* CdMn2Br6 in P-31m, trigonal: HSE06 maximum local spin moment 4.566 Bohr magnetons
* NiTa2O6 in P42/mnm: OFR2 maximum local spin moment 1.598 Bohr magnetons [expt.: ordered moment 1.6 μB (for Ni, 1.5 K, neutron powder diffraction)]
* BaSr2FeO5, film, in (010) orientation,, around 12 Å in thickness, indices relative to the ordered structure's axes, outermost O exchanged for Se: HSE12 maximum local spin moment 4.099 Bohr magnetons
* (001) VNbO4 surface in C2/m, monoclinic, thickness t = 12.5 Å: r2SCAN maximum local spin moment 1.553 Bohr magnetons
* HoOH in F-43m: TASK maximum local spin moment 3.867 Bohr magnetons
* alpha-Si3N4 in P31c, trigonal, sodium replacing silicon (site 2 of 2), sublattice concentration 1/24: r2SCAN maximum local spin moment 0.524 Bohr magnetons
* ScNiF5 in C2/c, monoclinic: LDA+U (remark: not the ground state) maximum local spin moment 1.790 Bohr magnetons
* Na2NiVF7 in Imma, orthorhombic: PBEsol (remark: not the ground state) maximum local spin moment 1.668 Bohr magnetons
* Ca2MnSbO6 in P2_1/m, monoclinic: r2SCAN+rVV10 (remark: not the ground state) maximum local spin moment 3.478 Bohr magnetons
* Mn2CoGe in F-43m, Hf substituting for Co, 1 in 8: r2SCAN maximum local spin moment 3.721 Bohr magnetons
* K2Li2RhO4 in C2/m, monoclinic: r2SCAN maximum local spin moment 0.566 Bohr magnetons
* MnHfF6 in Fm-3m: r2SCAN+rVV10 maximum local spin moment 4.439 Bohr magnetons
* Ca3V2O8 in C2/m, monoclinic, tellurium replacing calcium (site 2 of 2), sublattice concentration 1/12: HSE06 (remark: doubtful: two programs disagree under PBEsol) maximum local spin moment 0.395 Bohr magnetons
* Sc7Rh2Se2, (010) film, about 14 Å thick (on the ordered crystal's own axes), with Co for the outermost Rh: PBEsol maximum local spin moment 0.107 Bohr magnetons
* Ca2MnWN4 in Pmn2_1, orthorhombic: PBEsol maximum local spin moment 3.589 Bohr magnetons
* BaGdS2 in C2/m, monoclinic: HSE06 maximum local spin moment 6.927 Bohr magnetons
* CaI2 in R-3m, Se substituting for I, 1 in 24: LDA (remark: doubtful: differences from other cells or methods may come from unequal k-meshes, smearings or other settings) maximum local spin moment 0.759 Bohr magnetons
* HfCrS2Te2 in P2/m, monoclinic, two-dimensional (2D) nanosheet, 2L: HSE06 maximum local spin moment 3.029 Bohr magnetons
* MnFe2Al in I4/mmm, tetragonal: LDA maximum local spin moment 2.006 Bohr magnetons
* YbFe2Ge2 in I4/mmm, tetragonal, zinc replacing germanium, sublattice concentration 1/10: r2SCAN maximum local spin moment 2.743 Bohr magnetons
* (001) ZnVO3 surface in P-1, triclinic, thickness t = 15.0 Å: PBEsol maximum local spin moment 0.815 Bohr magnetons
* La2ZnVO6 in R-3, rhombohedral: r2SCAN+D3(BJ)-ATM maximum local spin moment 0.834 Bohr magnetons
* (100) BaVN3 surface in Cmcm, orthorhombic, thickness t = 6.4 Å: PBEsol (remark: doubtful) maximum local spin moment 0.879 Bohr magnetons
* (001) MgV4S8 surface in F-43m, cubic, thickness t = 9.7 Å: HSE06 (remark: doubtful: the cells may be in different spin or electronic states, so their differences needn't come from the stated change) maximum local spin moment 1.717 Bohr magnetons